Simulation summary

bismuth(III) telluride (R-3m) by PET-OMAD-S (machine-learned potential) → formation energy 0.0 eV/atom [experiment: formation enthalpy -79.21 kJ/mol (powder, 298 K, EMF of concentration cells)]
Li9BiSb2 (lithium bismuth antimonide) (Immm) by PBEsol → theoretical smallest direct gap 0.689 eV
C4H10N4S2 (P21/c) by HSE06+D3 → volume 10 Å³/atom
K4PtP2 (potassium platinum phosphide) (R-3m) by PET-OMat-S (machine-learned potential) → formation energy -0.4 eV/atom
Cr-Pt-Ag compound CrPt9Ag2 (P4/mmm) by HSE06 → theoretical band gap 0.0 eV
calcium hydride (Fm-3m), +0.5% biaxial strain in the (001) plane by r2SCAN → energy relative to the unstrained cell 0.137 meV/atom, mean in-plane stress, positive in tension 0.552 GPa
Xe (P63/mmc), at 4 GPa by rev-vdW-DF2 → volume 41 Å³/atom
ordered ZnS0.5Se0.25Te0.25 (P3m1) by Stillinger-Weber (force field) → lowest optical phonon at the zone centre (negative if imaginary) 30.34 cm⁻¹
Zr-Fe-Ir compound Zr2FeIr (P4/mmm), spins parallel by PBEsol → density of states within about 0.4 eV of the Fermi level 0.726 states/eV per atom, spin polarisation near the Fermi level 22.83 %, largest spin moment on one atom 1.127 μB
Mn-Fe-Al compound MnFe3Al2 (Cmmm), at 2 GPa by PET-OMat-S (machine-learned potential) → volume 11 Å³/atom
SnS (P63mc) by mBEEF → formation energy -0.2 eV/atom [experiment: SnS (Pnma): formation enthalpy -100 kJ/mol (298 K)]
CsMg2Cu2As3 (cesium magnesium copper arsenide) (Pmmm), at 0.5 GPa by AM05 → density of states within about 0.2 eV of the Fermi level 0.483 states/eV per atom
Mn-Pd compound MnPd2 (Cmcm) by MACE-MPA-0 (machine-learned potential) (remark: not the ground state) → volume 15 Å³/atom
La-Ni-Al compound LaNiAl (P-62m) by PBEsol → density of states within about 0.2 eV of the Fermi level 0.720 states/eV per atom
La4As2SbBi (P2/m) by AM05 → density of states within about 0.2 eV of the Fermi level 0.150 states/eV per atom
Fe2PdAlC (iron palladium aluminum carbide) (P4/mmm) by LDA (remark: doubtful) → volume 11 Å³/atom
Sc4SSe5 (C2/m) by PET-OMAD-S (machine-learned potential) → volume 23 Å³/atom
MoSiC2 (P-4m2) by TPSS → theoretical band gap 0.0 eV
CrAu2 (I4/mmm), +1.2% uniaxial strain along [001] by HSE06 → magnetic moment 0.0 μB/atom
NbCo3Zn2 (P4/mmm) by PET-OMat-S (machine-learned potential) → bulk modulus 159 GPa
HfSTe (Aem2), +2.25% shear strain between [001] and [010] by r2SCAN+D3(BJ) → mean distance to the nearest neighbour 2.643 Å, shortest distance from Hf to its first shell of neighbours 2.530 Å, longest distance from Hf to its first shell of neighbours 2.545 Å
Zr3TaSn2 (P-3m1) by r2SCAN → density of states within about 0.2 eV of the Fermi level 0.577 states/eV per atom
Mg3SiS2F6 (P-3m1) by LDA → theoretical band gap 3.5 eV
AgCuSb2Se4 (Pmn21) by optB88-vdW (remark: doubtful: it includes the strain energy of another functional's geometry) → formation energy -0.2 eV/atom
barium titanium selenide (P3m1) by PBEsol → volume 26 Å³/atom
VTi4C2N3 (R3m) by PET-OMat-S (machine-learned potential) → elastic constant C44 181.3 GPa, Poisson's ratio (Hill average) 0.230, longitudinal speed of sound in a polycrystal 9.571 km/s, transverse speed of sound in a polycrystal 5.666 km/s, elastic Debye temperature 877.0 K
BaSrGeAs2 (P21) by HSE06 → theoretical band gap 1.0 eV
ordered Cu2Zn0.5Hg0.5SnSe2Te2 (Amm2) by PBEsol → formation energy -0.2 eV/atom
VS2H (R3m) by r2SCAN+D3(BJ) → electron effective mass 0.96 m_e
FeNi7B4 (iron nickel boride) (Cmm2), +4.5% shear strain between [001] and [010] by PBEsol+DMFT → theoretical band gap 0.0 eV
InZnAsS (R3m) by PET-MAD-S 1.6 (machine-learned potential) → elastic constant C44 25.29 GPa, Poisson's ratio (Hill average) 0.305, longitudinal speed of sound in a polycrystal 4.402 km/s, transverse speed of sound in a polycrystal 2.331 km/s, elastic Debye temperature 267.8 K
SnIn2Pd3Cu3Sb (Pm), +1.5% biaxial strain in the (001) plane by SevenNet-0 (machine-learned potential) → volume 19 Å³/atom